Computed values

the GaVO2(01-15) surface [#166] (terminated by half a plane of Ga, with O beneath) was studied in r2SCAN, where its work function equals 3.76 eV.
In the lab, Ca (Fm-3m) shows a work function of 2.87 eV. Within r2SCAN, the α-Ca(111) surface (Ca-terminated, with Ca beneath) is found to have a work function of 3.06 eV.